Simulation summary

Q: What does r²SCAN give for Ni7PdS16 in R-3?
A: The mean atomic volume is 15.6 Å3/atom.

Task: estimate the r2SCAN+rVV10 result for Dy2AsSe in Pmmn.
Answer: mean atomic volume 23.8 Å3/atom

Q: What does r2SCAN+rVV10 give for YCu2ScTe4 in I-4?
A: The mean atomic volume is 31.3 Å3/atom.

As measured, Al4CO4 (Cmc21) has a volume of 12.46 Å³/atom (diffraction).
Task: estimate the r²SCAN result for Al4CO4 in Cmc21.
Answer: mean atomic volume 12.4 Å3/atom